{"formula": "Au5Cu3Sn8", "sg": "C2/m", "xc": "MACE-MPA-0 (machine-learned potential)", "energy of formation [eV/atom]": -0.13}
{"formula": "Pb3As2O8", "sg": "C2", "xc": "GGA-PBEsol", "energy of formation [eV/atom]": -1.36, "experimental value": "Pb3As2O8 (phase not stated): formation enthalpy = -1780.2 kJ/mol, or -1.4193 eV/atom (single crystal, 298.15 K)"}
{"formula": "WMo3S8", "sg": "Pmm2", "xc": "r²SCAN+D3(BJ)", "hole mass (harmonic mean over directions) [m_e]": 0.708}
{"formula": "pyrochlore bismuth tin oxide", "xc": "optB88-vdW", "calculated smallest direct gap [eV]": 2.958}
{"formula": "Al4P2AsSb", "sg": "Pmm2", "case": "+1.5% strain along [100], no Poisson relaxation", "xc": "GFN1-xTB (tight binding)", "energy relative to the unstrained cell [meV/atom]": 1.850, "uniaxial stress, positive in tension [GPa]": 1.745}
{"formula": "HfTaSe2Te2", "case": "free-standing 2D crystal, uniaxially strained by +2% along a shortest lattice vector", "xc": "GGA-PBEsol", "lattice constant a [Å]": 3.725, "lattice constant b [Å]": 6.311, "mean distance to the nearest neighbour [Å]": 2.671, "height between the outermost atoms [Å]": 3.419, "shortest distance from Se to its first shell of neighbours [Å]": 2.595, "longest distance from Se to its first shell of neighbours [Å]": 2.634}
{"formula": "CdHgSTe", "sg": "P3m1", "case": "-0.8% biaxial strain in the (0001) plane", "xc": "HSE", "calculated band gap [eV]": 0.00}
{"formula": "BiRuO3", "sg": "R3c", "case": "-3.6% (0001) biaxial strain", "xc": "r²SCAN", "density of states within about 0.2 eV of the Fermi level [states/eV per atom]": 0.680, "energy relative to the unstrained cell [meV/atom]": 22.19, "mean in-plane stress, positive in tension [GPa]": -6.668}
{"formula": "SiGe", "sg": "Pmma", "case": "+2.4% (100) biaxial strain", "xc": "Tersoff (force field)", "energy relative to the unstrained cell [meV/atom]": 13.53, "mean in-plane stress, positive in tension [GPa]": 4.091}
{"formula": "Ge3Si3N8", "sg": "Cc", "xc": "HSE", "calculated band gap [eV]": 4.60}
{"formula": "Cs2Pt3S2Se2", "sg": "Fmm2", "case": "biaxially strained by +2% in the (001) plane, cell otherwise fixed", "xc": "GGA-PBEsol", "hole mass (harmonic mean over directions) [m_e]": 0.991, "energy relative to the unstrained cell [meV/atom]": 6.180, "mean in-plane stress, positive in tension [GPa]": 1.805}
{"formula": "Cs2PbO3", "sg": "Cmc21", "case": "at 4 gigapascals", "xc": "GGA-PBEsol", "longest distance from Cs to its first shell of neighbours [Å]": 3.254, "change in volume [%]": -7.688}
{"formula": "θ-TaN", "sg": "P-6m2", "xc": "BLYP", "density of states within about 0.2 eV of the Fermi level [states/eV per atom]": 0.034}
{"formula": "In2SeS", "sg": "R3m", "case": "+1.5% (0001) biaxial strain", "xc": "GW (G0W0@PBE)", "calculated band gap [eV]": 0.75}
{"formula": "Pb6SeTe5", "sg": "P2/m", "case": "applied [100]–[001] shear of +1.5%", "xc": "GGA-PBE", "calculated band gap [eV]": 0.59}
{"formula": "elemental selenium", "sg": "Pmma", "case": "+1.5% (010) biaxial strain", "xc": "PET-OMat-S (machine-learned potential)", "remark": "doubtful: it relaxed to a cell whose proportions differ from the given one's by over 8%", "energy relative to the unstrained cell [meV/atom]": 1.380, "mean in-plane stress, positive in tension [GPa]": 0.418}
{"formula": "Ag3CuIn8", "sg": "C222", "case": "-3% (001) biaxial strain", "xc": "r²SCAN", "lattice constant a [Å]": 5.368, "lattice constant b [Å]": 9.394, "lattice constant c [Å]": 9.894, "density [g/cm³]": 8.692, "mean distance to the nearest neighbour [Å]": 2.812, "shortest distance from In to its first shell of neighbours [Å]": 2.853}
{"formula": "GeSi3O8", "sg": "C2/m", "case": "uniaxially strained by +2% along [001]", "xc": "GGA-PBEsol", "mean electron mass [m_e]": 0.42}
{"formula": "Ta3Sn", "sg": "Pm-3n", "xc": "GGA-PBEsol", "energy of formation [eV/atom]": -0.09}
{"formula": "CaGeMoO6", "sg": "P312", "xc": "GGA-PBE", "calculated smallest direct gap [eV]": 2.063}
{"formula": "Zr3TiO8", "sg": "I-42m", "case": "+1% biaxial strain in the (110) plane", "xc": "GGA-PBEsol", "remark": "doubtful", "mean electron mass [m_e]": 2.83}
{"formula": "cubic GeTe", "sg": "Fm-3m", "xc": "GGA-PBEsol", "bulk modulus [GPa]": 57, "experimental value": "GeTe (R3m): bulk modulus = 35 GPa (synchrotron powder XRD in a diamond anvil cell)"}
{"formula": "Hf4ZnSi", "sg": "I422", "case": "+2% strain along [110], no Poisson relaxation", "xc": "GGA-PBE", "mean distance to the nearest neighbour [Å]": 2.776, "shortest distance from Zn to its first shell of neighbours [Å]": 2.629, "longest distance from Zn to its first shell of neighbours [Å]": 2.862}
{"formula": "Sb2RuCoO6", "sg": "P4mm", "xc": "DFT-LDA", "net moment [μB/atom]": 0.00}